Ga3InO6 in R-3, no. 148 (R-3-ordered, unlike-pair fraction 12%) was studied in DFT (PBEsol), where its average volume per atom equals 10.5 Å3/atom.

Si3CO8 in C2, no. 5 (biaxially strained by +0.75% in the (001) plane) was studied in GLLB-SC, where its electron effective mass m* equals 0.56 m0.

Within r2SCAN+rVV10, a 2D sheet of ZrPtS4 is found to have a calculated band gap of 1.42 eV.

Within HSE06 hybrid DFT, a 2D sheet of MoS3 is found to have an IP of 6.54 eV.

Within DFT (PBEsol), NaK2Cl3 in P-3m1, no. 164 ((0001) biaxial strain, ε∥ = +1.5%, ε⊥ = 0) is found to have an E_strained − E_unstrained of 1.245 meV per atom and an average in-plane stress (σxx + σyy)/2 (tensile > 0) of 0.632 GPa.

Within GFN1-xTB (tight binding), SnSi5 in Cmc21, no. 36 is found to have an elastic Debye temperature θD of 363.9 K.

ZnCd2SSe2 in Cm, no. 8 (biaxially strained by +2% in the (100) plane) was studied in r2SCAN meta-GGA, where its cell length a equals 15.05 angstrom, its lattice parameter b equals 4.230 angstrom, its c equals 10.21 angstrom, its density equals 5.114 g/cm^3, its mean nearest-neighbour (NN) spacing equals 2.515 angstrom and its smallest first-neighbour distance of sulfur equals 2.386 angstrom.

A 2D sheet of MgSnO2 (biaxially strained in plane by -2%) was studied in DFT (PBE), where its E_strained − E_unstrained equals 3.765 meV per atom and its mean normal membrane stress (tension positive) equals -1.916 N/m.

Mo2W in P-3m1, no. 164 (uniaxially strained by +2.4% along [0001]) was studied in PET-OMAD-S (machine-learned potential), where its wavenumber of the lowest-lying optical phonon at the Brillouin zone centre (negative if imaginary) equals 178.1 cm^-1.

Within DFT (PBE), SnPbSTe in R3m, no. 160 (P = 1 GPa) (remark: without LO-TO splitting) is found to have a highest phonon wavenumber at q = 0 (without LO–TO splitting) of 160 cm^-1.

Within DFT (PBEsol), InTi2C MAX phase (biaxially strained by -1.5% in the (11-20) plane) is found to have an average volume per atom of 14.3 Å3/atom.

Hf4SSe7 in Cm, no. 8 was studied in MACE-MPA-0+D3(BJ) (machine-learned potential), where its ΔHf equals -1.42 eV/atom.

In3Ti2AlO9 in P-3m1 was studied in DFT (PBE), where its density equals 5.841 g/cm^3, its mean nearest-neighbour (NN) spacing equals 2.025 angstrom, its cell length a equals 5.441 angstrom, its c equals 6.777 angstrom and its average In-site bond length (12 nearest neighbors) equals 2.745 angstrom.

L10 ZnNi ((001) biaxial strain, ε∥ = +3%, ε⊥ = 0) was studied in DFT (PBEsol), where its calculated band gap equals 0.00 eV.

IrTbSi2 in Immm, no. 71 was studied in PET-OMat-S (machine-learned potential), where its bulk elastic modulus equals 139 GPa.

SnSi4C5 in I-4m2, no. 119 (biaxially strained by -3% in the (100) plane) was studied in DFT-LDA, where its mh* (harmonic average over directions) equals 0.581 m0.

CoFeB2 in Amm2, no. 38 was studied in revPBE, where its magnetization M equals 0.23 μ_B/atom.

Within PBE+D3(BJ), rhombohedral Sb in R-3m, no. 166 is found to have an average volume per atom of 29.8 Å3/atom. In experiments on it, the volume is 30.20 Å³/atom (diffraction).

Within PBE+U, CrV5O9F3 in Amm2, no. 38 is found to have a maximum site-projected spin moment of 2.940 μ_B.

Cd3Ta in Pm-3m, no. 221 was studied in r2SCAN meta-GGA, where its average volume per atom equals 19.4 Å3/atom.

Within rev-vdW-DF2, W2SeTe3 in P3m1, no. 156 (uniaxially strained by -3% along [1-100]) is found to have a calculated band gap of 0.74 eV.

Within DFT-LDA, MgZnO2 in I-42d is found to have a calculated band gap of 2.11 eV. As measured, MgZnO2 (alloy, P63mc) has a band gap of 4.5 eV (film).

Within DFT-LDA, Ta3Nb3C4 in P3m1 is found to have an average volume per atom of 12.8 Å3/atom.

Within DFT (PBE), NbTiO4 in Cmmm, no. 65 is found to have an average volume per atom of 11.3 Å3/atom.